DFT results

Compound, Space group, System, Functional, Remark, Result, measured
In5Sb2As3, "C2, #5", -, vdW-DF-cx, -, volume 31.0 Å³/atom, -
GaZnYO4, "R3m, #160", ε_biax = -0.8% in the (10-10) plane, DFT (PBE), -, volume 12.7 Å³/atom, -
SnV3Nb3Ge, "Pmm2, #25", -, TPSS, -, density of states within about 0.2 eV of the Fermi level 1.313 states/eV per atom, -
Pb2SSe, "P4/nmm, #129", -, DFT-LDA, -, lowest optical phonon at the zone centre (negative if imaginary) 29.36 cm⁻¹, -
zinc-blende GaN, -, -, PET-MAD-S 1.6 (machine-learned potential), -, shear modulus (Hill average) 110.2 GPa; Young's modulus (Hill average) 276.9 GPa; elastic constant C11 273.8 GPa; elastic constant C12 147.2 GPa; elastic constant C44 159.8 GPa; Poisson's ratio (Hill average) 0.256, "C11 = 285 GPa (4.7 K, picosecond acoustics); GaN (F-43m): Young's modulus = 293 GPa (film, Berkovich nanoindentation), C12 = 149 GPa (film, 515 nm, 295 K, surface Brillouin scattering), C44 = 157.7 GPa (film, 515 nm, 295 K, surface Brillouin scattering); GaN (P63mc): Poisson's ratio = 0.255 (isotropic average of measured elastic constants); GaN (hexagonal, P63mc): shear modulus = 121 GPa (Voigt average of measured single-crystal stiffnesses)"
Si2CGe, Cm, -, RPBE+SOC, -, density of states within about 0.2 eV of the Fermi level 0.119 states/eV per atom, -
Sr3SeTe2, P-6m2, -, DFT (PBEsol), -, elastic constant C13 22.17 GPa; elastic constant C33 79.05 GPa; elastic constant C44 23.70 GPa; Poisson's ratio (Hill average) 0.260; longitudinal speed of sound in a polycrystal 3.696 km/s; transverse speed of sound in a polycrystal 2.105 km/s, -
Al3Ga2CuO8, "Cm, #8", -, DFT (PBEsol), -, volume 10.7 Å³/atom, -
Ti9Nb, P-6m2, +3% uniaxial strain along [0001], DFT (PBEsol), -, volume 17.0 Å³/atom, -
Ni2Fe, "I4/mmm, #139", at the lattice parameters of PtNi2, DFT (PBE), -, density of states within about 0.2 eV of the Fermi level 0.903 states/eV per atom; mean Fermi velocity 3.345 10⁵ m/s; spin polarisation near the Fermi level -59.07 %; largest spin moment on one atom 2.809 μB, -
CuBr2, -, sheet, PET-OMat-S (machine-learned potential), without LO-TO splitting, highest zone-center phonon frequency 158 cm-1, -
SnZnBr6, -, sheet, HSE06@PBE, -, theoretical band gap 3.22 eV, -
FeSe, P4/nmm, -, rev-vdW-DF2, doubtful, volume 18.1 Å³/atom, "volume = 19.68 Å³/atom (293 K, diffraction)"
MnFeNi2, Pmmm, -, r2SCAN meta-GGA, doubtful: it includes the strain energy of another functional's geometry, formation energy -0.06 eV/atom, -
In3CuAs2Se2, "P-4m2, #115", -, PET-OMAD-S (machine-learned potential), -, formation energy -0.29 eV/atom, -
TiHf2C3, "P-3m1, #164", ε_biax = +1.5% in the (0001) plane, DFT (PBE), -, strain normal to the (0001) plane -0.818 %, -
SnGe5Se2Te4, "Cm, #8", +2% strain applied along the [001] axis, DFT (PBE), -, volume 27.9 Å³/atom, -
delafossite RhCuO2, "R-3m, #166", sheared by +2.25% between the [0001] and [1-100] axes, DFT (PBEsol), -, mean distance to the nearest neighbour 1.879 Å; shortest distance from O to its first shell of neighbours 1.827 Å; longest distance from O to its first shell of neighbours 2.036 Å, -
SnCuMgGeO6, "R3, #146", -, SevenNet-l3i5 (machine-learned potential), -, formation energy -1.58 eV/atom, -
Ge3Si, "P3m1, #156", ε_biax = +1.5% in the (0001) plane, Tersoff (force field), -, volume 22.5 Å³/atom, -
GeYSbSe4, -, sheet, DFT (PBE), -, theoretical band gap 1.25 eV, -
NbTaLiNaO6, "R3, #146", +1% strain applied along the [1-100] axis, DFT (PBE), -, volume 11.7 Å³/atom, -
cubic ZrBaO3, "Pm-3m, #221", -1% strain applied along the [111] axis, RPBE, -, "energy relative to the unstrained cell 1.131 meV/atom; uniaxial stress, positive in tension -2.111 GPa", -
CuK2As, "Cmcm, #63", -, DFT (PBEsol), -, theoretical band gap 1.10 eV, -